Simulation summary

HSE06+D3(BJ) predicts that HfBr2I2 (space group Cmmm) has a computed minimum direct band gap of 1.996 eV.

SevenNet-0 (machine-learned potential) gives Al7N2P2As3 (space group Cm, #8) a ΔHf of -0.58 eV/atom.

DFT-PBEsol predicts that Ru2La3Si3 (space group C2/m, #12) has an average volume per atom of 22.1 Å^3/atom.

DFT-PBEsol gives SnCrCs4Br12 (space group R-3m, #166) a D_calc of 4.552 g cm⁻³, an avg. NN distance rNN of 2.805 angstrom, an a of 7.541 angstrom, a c-axis length of 36.92 angstrom and an average distance from the Sn site to its 6 nearest neighbors of 2.622 angstrom.

DFT-HSE06 gives TaHf3Se7Te (space group P3m1, #156) a computed band gap of 0.00 eV.

PET-MAD-S 1.6 (machine-learned potential) predicts that SnGaTi4 (space group P-6m2, #187) (-0.5% biaxial strain in the (0001) plane) has an energy relative to the unstrained structure of 0.826 meV/atom and a mean biaxial stress (tension positive) of -1.569 GPa.

BEEF-vdW predicts that Ni2Fe7 (space group P-3m1, #164) (+3.6% biaxial strain in the (0001) plane) has a near-Fermi-level density of states (DOS, window half-width ≈ 0.2 eV) of 1.043 states/eV per atom, a spin polarization near the Fermi level of -70.38 % and a largest on-site spin moment of 2.695 μB.

Experiment gives C18H12 (C2/c) at ambient pressure an optical gap of 3.3 eV (20 K, transmission EELS). HISS gives C18H12 (space group C2/c, #15) (at 1 GPa) a computed minimum direct band gap of 3.382 eV and a harmonic average of the effective mass of holes over crystal directions of 1.611 mₑ.

DFT (LDA) predicts that Ti2Si (space group I4/mcm, #140) (on the lattice of Ti2Ge) has a near-Fermi-level density of states (DOS, window half-width ≈ 0.2 eV) of 0.622 states/eV per atom.

PET-MAD-S 1.6 (machine-learned potential) gives TlCuTe2 (space group I-42d, #122) an elastic stiffness constant C44 of 27.07 GPa, a Voigt-Reuss-Hill Poisson ratio ν_VRH of 0.320, a longitudinal wave velocity of the polycrystalline aggregate of 3.182 km s⁻¹, a polycrystalline transverse sound velocity of 1.636 km s⁻¹ and a θD from elastic constants of 172.9 K.

DFT-r2SCAN gives calcium disulfide (CaS2) (space group Pna21, #33) (remark: doubtful) a harmonic average of the effective mass of holes over crystal directions of 0.733 mₑ.

PET-OMat-S (machine-learned potential) predicts that In2AgAu2Ni (space group R3m, #160) has an elastic stiffness constant C11 of 72.24 GPa, an elastic stiffness constant C12 of 79.82 GPa, an elastic stiffness constant C13 of 78.66 GPa, an elastic stiffness constant C33 of 95.04 GPa and an elastic stiffness constant C44 of 10.20 GPa.

When Cu2GeSe3 (Imm2) is measured, the formation enthalpy is -174.5 kJ/mol (298 K, EMF). DFT-HSE06 predicts that orthorhombic copper germanium selenide (space group Imm2, #44) (remark: doubtful: it includes the strain energy of another functional's geometry) has a ΔHf of -0.35 eV/atom.

M06-SX gives CuPt2Ta (space group P4/mmm, #123) a near-Fermi-level density of states (DOS, window half-width ≈ 0.2 eV) of 0.299 states/eV per atom and an average vF of 9.916 10⁵ m/s.

DFT-r2SCAN gives AlGaN2 (space group Cm, #8) (-0.8% biaxial strain in the (001) plane) an a of 11.46 angstrom, a b-axis length of 3.120 angstrom, a c-axis length of 7.495 angstrom, a D_calc of 4.797 g cm⁻³, an avg. NN distance rNN of 1.897 angstrom and a shortest center-to-vertex distance in the Al coordination polyhedron of 1.879 angstrom.

DFT-PBEsol predicts that In5Sn2 (space group C2/m) (+1.5% uniaxial strain along [100]) has a computed band gap of 0.00 eV.